At the GFN1-xTB (tight binding) level, hexagonal boron nitride (-3% (0001) biaxial strain, out-of-plane dimension fixed) shows an energy relative to the unstrained structure of 61.32 meV/atom and an average in-plane stress (tensile positive) of -38.49 GPa.

According to GGA-PBE, hcp osmium (pressure: 6 GPa) has a change in cell volume of -1.419 %.

According to GGA-PBE, BiPO2Se2 (#65) has a heat of formation of -0.4 eV atom⁻¹.

According to optB88-vdW, iron thiophosphate (FePS3) (#12) (+1.2% (001) biaxial strain) (remark: not the ground state) has a cell volume per atom of 20 Å³/atom. Measurements on unstrained FePS3 (C2/m) find a volume of 19.57 Å³/atom (diffraction).

According to GGA-PBE, Mo3WS4Se4 (#6) (+1% (001) biaxial strain) has a harmonic average of the effective mass of holes over crystal directions of 0.823 mₑ.

At the RPBE level, a sheet of NdLaBr4 (+1.5% biaxial strain in its plane) shows an electronic density of states near the Fermi level (within about 0.2 eV) of 0.300 states/eV per atom, a DOS spin polarization near EF of 62.26 % and a largest on-site spin moment of 4.104 μB.

According to GGA-PBEsol, Al2CS (P3m1) (remark: doubtful) has a cell volume per atom of 15 Å³/atom.

According to RPBE, B2 iron monoaluminide (-1% uniaxial deformation along [001]) has an electronic density of states near the Fermi level (within about 0.2 eV) of 1.150 states/eV per atom, an average vF of 2.933 10⁵ m/s, a DOS spin polarization near EF of -78.09 %, a largest on-site spin moment of 0.769 μB, an energy relative to the unstrained structure of 0.539 meV/atom and a uniaxial stress (+ tensile, − compressive) of -1.391 GPa. As measured, unstrained FeAl (Pm-3m) has an ordered moment of 0 μB (for Fe).

According to GGA-PBE, InYCa2Te5 (#4) (remark: without LO-TO splitting) has a highest phonon wavenumber at q = 0 (without LO–TO splitting) of 204 cm^-1.

At the GGA-PBEsol level, Cd4S3Te (#156) shows a heat of formation of -0.5 eV atom⁻¹.

At the PET-MAD-S 1.6 (machine-learned potential) level, Ba3GeSe4 (#221) shows a heat of formation of -1.7 eV atom⁻¹.

According to GGA-PBEsol, a two-dimensional crystal of MoSnS4 (biaxial strain ε∥ = -1%) has an electronic density of states near the Fermi level (within about 0.2 eV) of 0.357 states/eV per atom, an energy relative to the unstrained structure of 2.028 meV/atom and a mean in-plane 2D stress (positive = tensile) of -1.075 N/m.

According to SevenNet-0 (machine-learned potential), La5YO9 (P3m1) has a G_Hill of 23.86 GPa, a modulus of elasticity (Hill average) of 66.84 GPa, a C11 of 176.7 GPa, a C12 of 123.3 GPa, a C13 of 78.84 GPa and a C33 of 127.7 GPa.

At the rigid-ion Morse (force field) level, Ti2CaBaO6 (#6) (pressure: 12 GPa) (remark: doubtful) shows a cell volume per atom of 11 Å³/atom.

At the PBE+D3(BJ) level, YIn2Bi2As (P-6m2) shows a mass per unit volume of 6.118 g cm⁻³, a mean NN distance of 2.787 Å, an a of 4.791 Å, a c-axis lattice parameter of 11.08 Å and a mean Y-site bond distance (CN = 3) of 2.766 Å.

According to GGA-PBE, SnFe3 (#225) has a cell volume per atom of 14 Å³/atom. In the lab, SnFe3 (P63/mmc) shows a volume of 13.98 Å³/atom (diffraction).

According to PET-OMAD-S (machine-learned potential), TaSi2C3 (P3m1) (+3% uniaxial strain along [0001]) has an energy relative to the unstrained structure of 11.80 meV/atom and a uniaxial stress (+ tensile, − compressive) of 10.86 GPa.

At the PBE+D3(BJ) level, SnZrS4 (#156) shows a calculated band gap Eg of 0.9 eV.

At the GGA-PBEsol level, NiAlLa2O6 (#123) (+0.5% (001) biaxial strain) shows an a of 3.815 Å, a c-axis lattice parameter of 7.494 Å, a mass per unit volume of 6.995 g cm⁻³, a mean NN distance of 2.040 Å, a shortest O–neighbor distance in the first coordination shell of 1.864 Å and a maximum first-shell bond length around oxygen of 1.908 Å.

At the GGA-PBE level, molybdenum mononitride (MoN) (#139) (remark: doubtful: it includes the strain energy of another functional's geometry) shows a heat of formation of -0.1 eV atom⁻¹. Experimentally, MoN (phase not stated) has a formation enthalpy of -70 kJ/mol, or -0.363 eV/atom.

At the GGA-PBE level, HgMoTa2 (#225) shows a cell volume per atom of 18 Å³/atom.

At the r2SCAN meta-GGA level, elemental selenium (Se) (#12) (pressure: 4.5 GPa) shows an a of 6.661 Å, a unit-cell parameter b of 3.725 Å, a c-axis lattice parameter of 5.175 Å, a mass per unit volume of 6.130 g cm⁻³, a mean NN distance of 2.626 Å and a shortest Se–neighbor distance in the first coordination shell of 2.607 Å. In experiments on Se (phase not stated) at ambient pressure, the density is 4.8 g/cm³ (given as specific gravity).

At the MACE-MPA-0 (machine-learned potential) level, PbRb6O5 (#107) shows a C44 of 13.84 GPa, a Poisson's ratio (Hill) of 0.282, a longitudinal sound speed in the polycrystalline material of 3.313 km/s, a vt (polycrystal) of 1.826 km/s and a ΘD (elastic) of 214.7 K.

At the r2SCAN meta-GGA level, cubic double perovskite MgSr2TeO6 (Fm-3m) shows a heat of formation of -2.5 eV atom⁻¹.